We ran r²SCAN on a (001)-oriented surface of Ir4InSe8 in #216 (10.6 Å film) and found that its average nearest-neighbor distance is 2.460 Å, its geometric slab thickness excluding atomic radii is 8.447 Å and its minimum nearest-neighbour distance is 2.371 Å.
We ran SevenNet-l3i5+D3(BJ) (machine-learned potential) on a (100)-oriented surface of IrBiS in #29 (12.3 Å film) and found that its surface energy γ is 1.22 J/m^2.
When CaNi2O5 in #59 is calculated with PET-OMat-S (machine-learned potential), the modulus of rigidity (Hill average) is 30.93 GPa, the modulus of elasticity (Hill average) is 80.61 GPa, the Voigt-Reuss-Hill Poisson ratio ν_VRH is 0.303, the longitudinal wave velocity of the polycrystalline aggregate is 5.494 km/s, the isotropic aggregate V_S is 2.919 km/s and the elastic Debye temperature θ_D is 407.0 K.
When a Zr atom occupying a Ti lattice site in TiTa2Nb5 in #139 (1 in 4) is calculated with OFR2 (remark: doubtful: it includes the strain energy of another functional's geometry), the substitution energy E_sub is 0.21 eV.
We ran HSE03 on a Nb atom occupying a Hf lattice site (site 1 of 3) in Hf3VN4 in #166 (5.56% Nb) (remark: doubtful: the cell isn't fully relaxed) and found that its near-Fermi-level density of states (DOS, window half-width ≈ 0.4 eV) is 0.314 states/eV per atom.
When a neutral La vacancy defect in LaZnAl2Si in #107 (25-atom cell) is calculated with TPSS, the near-Fermi-level density of states (DOS, window half-width ≈ 0.4 eV) is 0.417 states/eV per atom.
We ran AM05 on a neutral Sb vacancy defect in Sc10In3Sb3 in #189 (32-atom cell) and found that its near-Fermi-level density of states (DOS, window half-width ≈ 0.4 eV) is 0.964 states/eV per atom.
When a (010)-oriented surface of WHg2TlF6 in #71 (7.8 Å film) is calculated with r²SCAN+SOC, the near-Fermi-level density of states (DOS, window half-width ≈ 0.2 eV) is 1.054 states/eV per atom.
We ran mBEEF on Sb substituting for Te in 1T-SiTe2 in P-3m1 (1 in 36) (remark: doubtful) and found that its near-Fermi-level density of states (DOS, window half-width ≈ 0.4 eV) is 0.343 states/eV per atom.
When a neutral Ge vacancy defect (next to 6 Co and 3 Mn) in MnCoGe in #157 (27-atom cell) is calculated with HSE, the near-Fermi-level density of states (DOS, window half-width ≈ 0.4 eV) is 0.181 states/eV per atom, the spin polarisation near the Fermi level is 45.10 %, the net μ_spin per cell is 46 Bohr magnetons and the max. atomic spin moment m_s is 3.859 Bohr magnetons.
We ran r²SCAN+rVV10 on a (110)-oriented surface of Cr3Pd7 in #12 (14.9 Å film) (remark: not the ground state; doubtful: it includes the strain energy of another functional's geometry) and found that its surface energy γ is 2.09 J/m^2.
When a neutral interstitial B atom in CaIn6Ga in #123 (32-atom cell) is calculated with r²SCAN, the near-Fermi-level density of states (DOS, window half-width ≈ 0.4 eV) is 0.419 states/eV per atom.
We ran MACE-MPA-0 (machine-learned potential) on K4AuCuP2 in #12 and found that its average volume per atom is 27.1 Å³ per atom.
We ran PBE0 on Ba3SrPd4Te4 in C2 and found that its theoretical bandgap energy is 1.61 eV.
When a Gd atom occupying a Hf lattice site in tetragonal HfO2 (1 in 8) is calculated with PET-OMat-S+D3(BJ) (machine-learned potential), the substitution energy E_sub is 2.37 eV.
When FePt4Zn in #123 is calculated with HSE, the near-Fermi-level density of states (DOS, window half-width ≈ 0.2 eV) is 0.345 states/eV per atom, the spin polarisation near the Fermi level is -19.18 % and the max. atomic spin moment m_s is 3.669 Bohr magnetons.
We ran GGA-PBEsol on a neutral Al-on-Sc antisite in Sc2Zn3Al in P63/mmc (36-atom cell) and found that its near-Fermi-level density of states (DOS, window half-width ≈ 0.4 eV) is 0.719 states/eV per atom.
We ran r²SCAN on the (001) surface of CuTiGe in I4/mmm (13.0 Å film) and found that its surface energy γ is 1.60 J/m^2.
When FeN4 in P-1 is calculated with r²SCAN, the near-Fermi-level density of states (DOS, window half-width ≈ 0.2 eV) is 0.141 states/eV per atom and the max. atomic spin moment m_s is 0.002 Bohr magnetons.
We ran AM05 on a neutral F vacancy (site 2 of 3) in PdGaF6 in P-1 (32-atom cell, from the pure elements) (remark: doubtful: it includes the strain energy of another functional's geometry) and found that its defect formation enthalpy ΔH_f is 2.34 eV.
When Hf2Al5Ga in #21 is calculated with BEEF-vdW, the ΔH_f is -0.38 eV atom⁻¹.
When In2GaAlS6 in #15 is calculated with PET-OMAD-S (machine-learned potential), the ΔH_f is -0.69 eV atom⁻¹.
We ran r²SCAN on HfTi2Te3 in #190 and found that its energy of mixing ΔE_mix (reference states: TiTe and HfTe, both in space group P-6m2) is 12.12 meV per atom.
We ran r²SCAN on a (10-10)-oriented surface of Hf2CrB6 in #191 (18.4 Å film) (remark: doubtful) and found that its WF is 4.40 eV.
When FrSnTe3 in #2 is calculated with HSEsol, the theoretical smallest valence-to-conduction band gap at the same k-point is 1.615 eV.
When a (100)-oriented surface of In4GaAs5 in #119 (8.5 Å film) is calculated with r²SCAN+D3(BJ)-ATM, the theoretical smallest valence-to-conduction band gap at the same k-point is 1.142 eV. Experiment gives In0.8Ga0.2As (alloy, zinc blende, F-43m) a band gap of 0.51 eV (film, 300 K, photoluminescence).
We ran r²SCAN on Ba2Ag6In in #164 and found that its lattice constant a is 6.406 Å, its cell parameter along the c axis is 6.320 Å, its mass density is 7.664 g/cm^3, its average nearest-neighbor distance is 2.986 Å and its minimum nearest-neighbour distance is 2.847 Å.
We ran r²SCAN on the (10-10) surface of Sc2TiB6 in P6/mmm (18.5 Å film) and found that its surface energy γ is 3.05 J/m^2.
When orthorhombic SiSe2 is calculated with r²SCAN+D3(BJ), the average volume per atom is 28.0 Å³ per atom. In experiments on it, the volume is 28.25 Å³/atom (diffraction).
We ran r²SCAN on a neutral Ac vacancy defect in AcOH in #166 (24-atom cell) and found that its net μ_spin per cell is 3 Bohr magnetons and its max. atomic spin moment m_s is 0.422 Bohr magnetons.
When a (110)-oriented surface of ScBiSe in #129 (10.8 Å film) is calculated with r²SCAN+SOC, the WF is 3.59 eV.
When In3Ga2AsSb4 in #1 is calculated with GGA-PBEsol, the theoretical ε(lowest unoccupied) − ε(highest occupied) is 0.000 eV.